Calculated properties

DFT-HSE06 run on Mg3Zn2O5 (C2/m) finished: calculated smallest direct gap = 4.820 eV
sX-LDA run on Al2PAs (P21/m), on the lattice of Ga2PAs finished: calculated smallest direct gap = 0.659 eV
DFT-PBEsol run on SrCdO2 (Pnma) finished: calculated smallest direct gap = 0.817 eV
mBEEF run on CdI2-type hafnium disulfide finished: calculated smallest direct gap = 2.282 eV
B3PW91 run on Cs2CaCl2I2 (I4/mmm) finished: calculated smallest direct gap = 5.818 eV
HSE06+D3 run on TeCl3 (Cm), external pressure of 4 GPa finished: calculated smallest direct gap = 3.720 eV
DFT-HSE06 run on wurtzite InAs (P63mc), -4.5% biaxial strain in the (0001) plane, other dimensions held finished: calculated smallest direct gap = 0.743 eV [measured: InAs (wurtzite, P63mc): band gap 0.48 eV (nanostructure, 10 K, polarized photocurrent spectroscopy)]
GW (G₀W₀@r2SCAN) run on Cs2TlPO4 (Imm2) finished: calculated smallest direct gap = 5.706 eV
B3PW91 run on half-Heusler TaIrSn finished: calculated smallest direct gap = 2.735 eV [measured: smallest direct gap 2.4 eV (powder, diffuse reflectance)]
DFT-HSE06 run on alpha-cadmium diphosphide, +1.2% (001) biaxial strain finished: calculated smallest direct gap = 2.457 eV, ΔE vs. the undeformed cell = 2.204 meV/atom, direction-averaged in-plane stress σ_ip (positive for tension) = 1.244 GPa [measured: unstrained CdP2 (P43212): band gap 2.02 eV (single crystal, 293 K)]
DFT-PBEsol run on Li2SrGeSe2S2 (Fmm2) finished: calculated smallest direct gap = 1.558 eV
DFT-HSE06 run on CuHg2InSe4 (Cm) finished: calculated smallest direct gap = 0.298 eV
DFT-r2SCAN run on Cd3BeS2Se2 (R3m) finished: calculated smallest direct gap = 1.435 eV
r2SCAN0 run on PtPbF6 (R-3) finished: calculated smallest direct gap = 5.743 eV
PBE0 run on ZnAl2SnO6 (P-3m1), +2.4% biaxial strain in the (0001) plane finished: calculated smallest direct gap = 1.074 eV
TASK run on GaN (R3m), +0.8% biaxial strain in the (0001) plane finished: calculated smallest direct gap = 2.750 eV [measured: unstrained GaN (P63mc): band gap 3.39 eV (300 K)]